Within r²SCAN, Ir₅ZnAl₄ (101) (space group No. 123) (11.7 Å slab) is found to have a calculated energy band gap of 0.00 eV.
Within N12, La₃B₂N₄ (100) (space group No. 71) (3.6 Å slab) is found to have a calculated energy band gap of 0.00 eV.
Within HSE06, ScMnGe (space group No. 129) is found to have a calculated energy band gap of 0.00 eV.
Within HSE06, Ca3MgAg2 (space group P4/mmm) is found to have a calculated energy band gap of 0.00 eV.
A (110) slab of Ti₅Ru₃ (slab thickness of about 9 Å) was studied in r²SCAN, where its calculated energy band gap equals 0.00 eV.
Measurements on Pb0.8Sn0.2Te (alloy, Fm-3m) find a band gap of 0.21 eV (300 K, p-type, near-surface region, from extrapolation of capacitance curve, electrolyte capacitance-voltage). Within HSE06, Pb₄SnTe₅ (100) (space group No. 71) (9.1 Å slab) is found to have a calculated energy band gap of 1.22 eV.
In experiments on YBiO3 (defective fluorite-type cubic, Fm-3m), the smallest direct gap is 3.6 eV (film, spectroscopic ellipsometry and optical transmission). YBiO₃ (space group No. 161) was studied in HSE12s, where its calculated energy band gap equals 4.36 eV.
Within HSE06, NaGeP (112̄0) (space group No. 186) (9.0 Å slab) is found to have a calculated energy band gap of 0.83 eV.